Formula & Symmetry & System & Functional & Remark & Result & experiment \\
\hline
Fe$_{3}$Ge & Pm-3m, no. 221 & Pb-for-Ge substitution, substituted fraction x = 1/8 & PBEsol+DMFT & - & largest lasting moment of a d shell in the paramagnet 1.833 μB; largest instantaneous moment of a d shell 2.351 μB & - \\
SrWO$_{4}$ & Cmc2$_{1}$, no. 36 & - & PBEsol & - & calculated band gap 2.30 eV & - \\
MnCoGe & P6$_{3}$/mmc, no. 194 & W-for-Ge substitution, substituted fraction x = 1/12 & PBEsol & - & density of states within about 0.4 eV of the Fermi level 0.841 states/eV per atom; spin polarisation near the Fermi level -13.70 %; net spin moment of the cell 30.21 μB; largest spin moment on one atom 2.527 μB & - \\
SnAs & I4mm & - & r2SCAN+rVV10 & doubtful: it includes the strain energy of another functional's geometry & formation energy -0.09 eV per atom & - \\
BaSrMg$_{2}$Si$_{2}$ & P4mm, no. 99 & neutral Sr-on-Mg antisite defect, relative to the pure elements, supercell of 24 atoms & r2SCAN & - & formation energy 1.05 eV & - \\
NiPdAuZn & Pmmm, no. 47 & - & r2SCAN & - & density 12.66 g/cm³; mean distance to the nearest neighbour 2.636 Å; mean distance from Ni to its 12 nearest neighbours 2.711 Å; mean distance from Pd to its 12 nearest neighbours 2.711 Å & - \\
CaHCl$_{2}$ & P-1, no. 2 & Te-for-Cl substitution (site 1 of 2), substituted fraction x = 1/20 & ωB97X & - & calculated gap between filled and empty levels 6.114 eV; net spin moment of the cell 1 μB; largest spin moment on one atom 0.568 μB & - \\
Pt3Cu2 & P-3m1 & (10-10) surface, 4.7 Å film & r2SCAN+SOC & - & work function 5.23 eV & - \\
MoCr & Pm-3m, no. 221 & - & MS-PBEl & doubtful: it includes the strain energy of another functional's geometry & formation energy 0.11 eV per atom & - \\
β-As2Te3 & R-3m & P substituting for Te (6-fold site), 1 in 21 & r2SCAN+D3(BJ) & - & lattice constant a 4.012 Å; lattice constant c 29.89 Å; mean distance from the doped site to its 6 nearest neighbours 2.819 Å; change in volume per atom -1.218 % & - \\
Sr$_{2}$GeAsSb & P-1, no. 2 & - & PET-OMat-S (machine-learned potential) & - & bulk modulus 28 GPa & - \\
(100) WCo$_{3}$ surface & Pmmn, no. 59 & film 8.1 angstroms in thickness & r2SCAN & - & net magnetic moment 0.65 μB per atom & - \\
Ga$_{2}$Al$_{3}$As$_{2}$Sb$_{3}$ & R3m, no. 160 & In-for-Al substitution (next to 3 As and 1 Sb), substituted fraction x = 1/12 & PBEsol & - & calculated gap between filled and empty levels 0.000 eV & - \\
Ni$_{5}$Si & - & (010) surface slab, ca. 11 Å thick, outermost nickel exchanged for copper & PBEsol & - & density of states within about 0.2 eV of the Fermi level 0.874 states/eV per atom & - \\
Ca3TaNb3N8 & R-3m & neutral Ta-on-Nb antisite, 30-atom cell, from the pure elements & HSE06 & doubtful: it includes the strain energy of another functional's geometry & formation energy -0.40 eV & - \\
D019 WIr$_{3}$ & P6$_{3}$/mmc, no. 194 & Na-for-Ir substitution, substituted fraction x = 1/18 & HSE06 & - & density of states within about 0.4 eV of the Fermi level 0.420 states/eV per atom & - \\
ScInO & R-3m, no. 166 & - & MACE-MPA-0 (machine-learned potential) & without LO-TO splitting & highest zone-center phonon frequency 425 cm⁻¹ & - \\
Hf$_{4}$Cu$_{4}$Sn$_{2}$Si$_{2}$As$_{3}$P & Fmm2, no. 42 & - & SevenNet-0 (machine-learned potential) & - & shear modulus (Hill average) 33.47 GPa; Young's modulus (Hill average) 92.47 GPa; highest zone-centre vibration of the computed cell 269.7 cm⁻¹; energy of mixing from Hf2Cu2SnSiAs2 and Hf2Cu2SnSiP2 in the P-4m2 structure -2.887 meV/atom; Poisson's ratio (Hill average) 0.381; longitudinal speed of sound in a polycrystal 4.341 km/s & - \\
ScPtGaAl & Cmc2$_{1}$, no. 36 & - & r2SCAN & - & density of states within about 0.4 eV of the Fermi level 0.371 states/eV per atom & - \\
Cu$_{2}$Si & P-62m, no. 189 & neutral H interstitial defect, supercell size: 27 atoms, chemical potential limit: Cu-rich & HSE06 & doubtful: it includes the strain energy of another functional's geometry & formation energy 1.58 eV & - \\
CuZnCr$_{4}$S$_{8}$ & I-4m2, no. 119 & neutral Cu-on-Cr antisite defect, 28-atom supercell & HSE06 & doubtful: a reported test of magnetic order or of stability may not show what is said of it & net spin moment of the cell 17.05 μB & - \\
SrNiGe$_{2}$ & Cmmm, no. 65 & - & r2SCAN & - & formation energy -0.51 eV per atom & - \\
(100) Pb$_{4}$SnS$_{5}$ surface & C2/m, no. 12 & film 12.0 angstroms in thickness & HISS+SOC & - & calculated band gap 1.40 eV & bulk Pb0.8Sn0.2S (alloy, Pnma): band gap = 1.22 eV (295 K, diffuse reflectance) \\
Ti2CoNi2Si4 & P3m1 & (11-20) surface, 5.8 Å film & HSE06 & - & calculated band gap 0.00 eV & - \\
ordered ZrS$_{0.5}$Se$_{1.5}$ & Pmn2$_{1}$, no. 31 & - & HSEsol & - & calculated band gap 1.10 eV & - \\
(11-20) La$_{2}$NiTiO$_{6}$ surface & R-3, no. 148 & film 11.1 angstroms in thickness & HISS & not the ground state & ionization potential 6.99 eV & - \\
(100) K2NiF4-type Ca$_{2}$SiO$_{4}$ surface & I4/mmm, no. 139 & film 5.3 angstroms in thickness & HSEsol & - & electron affinity 1.48 eV & - \\
BaCoSO & P21/m & La substituting for Ba, 1 in 8 & HSE06 & - & substitution energy -0.20 eV & - \\
normal spinel MgAl$_{2}$O$_{4}$ & - & Pd-for-Al substitution, substituted fraction x = 1/16 & PBEsol & - & net spin moment of the cell 1 μB; largest spin moment on one atom 0.528 μB & - \\
Co$_{2}$Ni$_{2}$Cu$_{3}$ & R3m, no. 160 & - & EAM (force field) & - & bulk modulus 145 GPa & - \\
V6PtNi & Pm-3 & Co substituting for Ni, 1 in 4 & r2SCAN & - & density of states within about 0.4 eV of the Fermi level 1.170 states/eV per atom & - \\
In3SbTe2 & Immm & (100) surface, 8.6 Å film & SCAN+rVV10 & doubtful: it includes the strain energy of another functional's geometry & surface energy 0.48 J/m² & - \\